Simulation summary

Calculations on ZnSe [P3m1] (biaxially strained by +3% in the (0001) plane, cell otherwise fixed) with PBEsol (remark: without LO-TO splitting) yield a top optical phonon of 230 cm-1. Experiment gives unstrained ZnSe (zincblende, F-43m) a highest zone-centre phonon of 207 cm⁻¹ (Raman scattering).